Computed values

We ran PBEsol on LiCuSc₂Se₄ (I4̄2m) and found that its mean atomic volume is 24 Å^3/atom. We ran PBEsol on titanite-type CaSi2O5 (C2/c) and found that its direction-averaged optical dielectric constant is 3.324 and its long-wavelength refractive index n_∞ averaged over polarisation directions is 1.823. When NbMnPt2 (I4/mmm) is calculated with r²SCAN (remark: not the ground state), the density of states within about 0.2 eV of the Fermi energy is 0.533 states/eV per atom, the average Fermi velocity is 4.772 10⁵ m/s, the spin polarization near the Fermi level is -34.77 % and the maximum atom-resolved spin moment is 3.714 μ_B. We ran HSE06 on LuAg2In (I4/mmm) and found that its E_f is -0.4 eV per atom. When TiTa₂Cr (P4/mmm) is calculated with rSCAN, the density of states within about 0.2 eV of the Fermi energy is 1.423 states/eV per atom and the average Fermi velocity is 3.441 10⁵ m/s. We ran MACE-MPA-0 (machine-learned potential) on Ti2VIr2CuGa2 (P-4m2) and found that its lowest optical-branch frequency at the BZ center (negative for an imaginary mode) is 71.09 1/cm. We ran LDA on TiMoN2 (Pmmn) (remark: doubtful: it includes the strain energy of another functional's geometry) and found that its E_f is -1.4 eV per atom. When RaS₂ (C2/c) is calculated with r²SCAN, the ε_s is 9. We ran HSE06 on PdSe2 (P-3m1) (on the lattice of PdTe2) and found that its calculated band-gap energy is 0.0 eV. Experimentally, unstrained PdSe2 (layered pentagonal, Pbca) has a band gap of 0.5 eV (optical transmission and reflection). When W2SnSe4STe (Cm) is calculated with r2SCAN+rVV10, the mean atomic volume is 24 Å^3/atom. When Au2HgSiSSe3 (Cm) is calculated with PBEsol, the mean atomic volume is 24 Å^3/atom. When Cu₄Zn₂Sn₂Se₇S (P1) is calculated with TASK, the calculated band-gap energy is 0.4 eV. When SnTe (P63/mmc) is calculated with PBEsol, the density of states within about 0.4 eV of the Fermi energy is 0.240 states/eV per atom and the ω_max(Γ) of the simulation cell is 134.1 1/cm. We ran HSE06 on Ti₂RhZn (Fm3̄m) and found that its calculated band-gap energy is 0.0 eV. We ran optPBE-vdW on LaPdAl4Ge2 (R-3m) and found that its density of states within about 0.2 eV of the Fermi energy is 0.240 states/eV per atom. We ran HSE06 on Al5As3Sb2 (R3m) and found that its calculated band-gap energy is 1.3 eV.